Calculated properties

We ran r²SCAN-L on AsBa$_{4}$BiO$_{8}$ in Cmmm, #65 (+1.5% uniaxial strain along [100]) and found that its V/N is 16.9 A^3/atom.
We ran rev-vdW-DF2 on Ca3Zn2Ga in P4/mmm (+1% biaxial strain in the (100) plane) and found that its V/N is 24.3 A^3/atom.
We ran HSE on CdMn$_{2}$O$_{6}$Sn in R3, #146 and found that its V/N is 11.5 A^3/atom.
We ran MS0 on Al$_{2}$Mg$_{6}$N in Fm$\bar{3}$m, #225 and found that its V/N is 18.1 A^3/atom.
When rubidium bisulfide in P2$_{1}$/m, #11 (-0.75% biaxial strain in the (010) plane) is calculated with GGA-PBEsol, the V/N is 25.3 A^3/atom.
When HfZrO4 in P-4m2 (1 + 1 superlattice) is calculated with GGA-PBEsol, the V/N is 11.0 A^3/atom.
We ran PET-OMAD-S (machine-learned potential) on AlCuSeTe in I2$_{1}$2$_{1}$2$_{1}$, #24 and found that its V/N is 24.0 A^3/atom.
We ran r²SCAN on AgAu$_{2}$In$_{2}$Ni$_{3}$ in C222, #21 and found that its V/N is 15.4 A^3/atom.
We ran PET-OMAD-S (machine-learned potential) on AlRhRuTa in I$\bar{4}$m2, #119 and found that its V/N is 14.5 A^3/atom.
We ran SevenNet-l3i5 (machine-learned potential) on zinc-blende CdSe in F-43m (+3% uniaxial strain along [110]) and found that its V/N is 30.2 A^3/atom. Experimentally, unstrained CdSe (P63mc) has a volume of 28.05 Å³/atom (diffraction).
When Al$_{6}$AsP$_{5}$ in P3m1, #156 (at 1.5 GPa) is calculated with BEEF-vdW, the V/N is 20.9 A^3/atom.
We ran optPBE-vdW on HfNbS$_{2}$Te$_{2}$ in P3m1, #156 and found that its V/N is 26.0 A^3/atom.